Computed values

HfSn2S2Se4 (Cm) | SevenNet-l3i5+D3(BJ) (machine-learned potential) | volume 24.4 Å³/atom
BN (Fmm2), sheet, 4 layers | LDA | calculated band gap 3.51 eV [experimental value: BN (hexagonal, P63/mmc): band gap 5.9 eV (monolayer, 298 K, approximate value)]
HfSSe (P2/m), sheet, 3 layers | PBE+D3(BJ) | ionization potential 5.70 eV
PdAuSn8 (C222), (010) surface, 5.8 Å film | PBEsol | mean distance to the nearest neighbour 2.757 Å | distance between the film's outermost nuclei 2.742 Å | shortest distance between two atoms 2.748 Å
MoW(110) surface (Cmme), 6.4 Å film | PBE+rVV10L | density of states within about 0.2 eV of the Fermi level 1.026 states/eV per atom
CdMg₂O₄Zn (P4mm) | PBE (remark: doubtful: it includes the strain energy of another functional's geometry) | formation energy -1.91 eV/atom
NiSnTi₂(100) surface (Ama2), 4.6 Å film | PBEsol (remark: doubtful: it includes the strain energy of another functional's geometry) | surface energy 1.49 J/m2
GeP, neutral Ge vacancy (site 2 of 3) in a sheet, 36-atom cell | PBE (remark: doubtful: the moment doesn't fit the electron count, so bands are partly filled on this k-mesh) | net spin moment of the cell 1 μB | largest spin moment on one atom 0.264 μB
Li2AgCd, (110) film, about 9 Å thick, with Hg for the outermost Ag | PBE | work function 3.83 eV
La₃O₆Y (Cm), neutral Y-on-La antisite (site 2 of 3), 30-atom cell, from the pure elements | LDA | formation energy -0.33 eV
Au3Cu, (111) film, about 9 Å thick, with Ni for the outermost Au | PBEsol (remark: doubtful) | density of states within about 0.2 eV of the Fermi level 1.246 states/eV per atom
GeHfSi₃Ti₃ (Pm), Ta dopant on a Ti site (site 3 of 3), 1 in 12 | MACE-MPA-0 (machine-learned potential) | substitution energy 0.50 eV
BiIn (P4/nmm) | WC (remark: doubtful) | mean Fermi velocity 6.608 10⁵ m/s
NbMoCN (P3m1), neutral N vacancy, 36-atom cell, from the pure elements | PET-OMat-S (machine-learned potential) | formation energy 2.21 eV
HfNiSi4 (C2/m) | PBE | density of states within about 0.4 eV of the Fermi level 0.318 states/eV per atom
C₃Hf₂Ti (Immm) | SevenNet-l3i5 (machine-learned potential) | shear modulus (Hill average) 178.4 GPa | Young's modulus (Hill average) 429.0 GPa | Poisson's ratio (Hill average) 0.202 | longitudinal speed of sound in a polycrystal 6.807 km/s | transverse speed of sound in a polycrystal 4.159 km/s | elastic Debye temperature 600.1 K
BeCo₂Ti (Fm3̄m) | PBEsol | calculated band gap 0.00 eV
Br₂Pb (Cmce), sheet, 3 layers | LDA | calculated smallest direct gap 2.457 eV [experimental value: bulk Br2Pb (Pnma): band gap 4.1 eV (8 K, two-photon excitation spectroscopy)]
α-Ge(110) surface, 10.2 Å film, hydrogen-capped | r²SCAN | electron affinity 3.69 eV
Ga₃In₂N₅ (R3m), neutral N vacancy (site 5 of 5), 30-atom cell, from the pure elements | PBE (remark: doubtful: it includes the strain energy of another functional's geometry) | formation energy 2.91 eV
AlGa₂In₃S₃Se₃ (Cm) | PET-MAD-S 1.6+D3(BJ) (machine-learned potential) | volume 25.2 Å³/atom
Sn3PtSe8 (P-3m1), neutral Se vacancy (site 2 of 4), 36-atom cell | rev-vdW-DF2 | mean outward shift of the defect site's first shell of neighbours 0.002 Å | largest shift of a host atom 0.087 Å
TiSi2-type Ge₂Ti(100) surface, 6.3 Å film | PET-OMat-S (machine-learned potential) | surface energy 1.48 J/m2
Sn3Ge2Si (P3m1), (11-20) surface, 8.6 Å film, hydrogen-capped | PBEsol | ionization potential 4.53 eV
S₃Sb₄Te₃ (Cm), sheet, 2 layers | LDA (remark: doubtful: the gap is so narrow that the bands may be inverted) | electron effective mass 0.13 m_e
GeO₄Sn(100) surface (Cmmm), 9.7 Å film | HSE06@PBE | calculated smallest direct gap 2.139 eV
GaP(112̄0) surface (R3̄m), 7.8 Å film | PBE0@PBE | calculated band gap 2.26 eV [experimental value: GaP (phase not stated): band gap 2.26 eV (indirect, p-type)]
Cl₈Li₆V (Fm3̄m) | r²SCAN | lattice constant a 10.21 Å | density 2.347 g/cm³ | mean distance to the nearest neighbour 2.519 Å | mean distance from Cl to its 5 nearest neighbours 2.543 Å [experimental value: a = 10.294 Å (295 K, powder X-ray diffraction), density 2.28 g/cm³ (powder)]
Hf2CN (P-1), Cl substituting for C, 1 in 8 | PBE | density of states within about 0.4 eV of the Fermi level 0.255 states/eV per atom
wurtzite InN, Ge dopant on an In site, 1 in 18 | MACE-MPA-0 (machine-learned potential) | substitution energy -0.13 eV
AlBi₂O₆Ti (R3̄) | MACE-MPA-0 (machine-learned potential) (remark: doubtful: the cell is unstable against strain in DFT) | bulk modulus 123 GPa
AlGeMn, (100) film, about 10 Å thick, with Cr for the outermost Mn | PBE | mean distance to the nearest neighbour 2.517 Å | height between the outermost atoms 8.049 Å | distance from a replaced site to the nearest atom of the rest of the film 2.489 Å